Computed values

delafossite silver aluminate (R-3m, No. 166)
functional: DFT-HSE06
theoretical width of the largest electronic gap close to EF: 2.836 eV
theoretical energy separation between the highest filled and lowest empty states: 2.836 eV
experiment: band gap 3.2 eV (3-layer polytype, powder, diffuse reflectance)

HfIrRhSn (I-4m2, No. 119), V_Ir^{0}, 32-atom supercell, referenced to the pure elements
functional: DFT-PBEsol
E_form: 1.41 eV

Sc4Ga3Ge (Pmm2, No. 25), Li_Ga (site 1 of 3), 1 of 12 replaced
functional: PET-OMAD-S (machine-learned potential)
substitutional energy: 1.97 eV

TiMo3S7Te (P3m1, No. 156), Ta_Mo (site 3 of 3), 1 of 9 replaced
functional: rVV10
unit-cell edge length a: 3.281 Å
lattice parameter c: 25.34 Å
average bond length at the dopant site (6 nearest neighbors): 2.477 Å
change in cell volume per atom: 0.508 %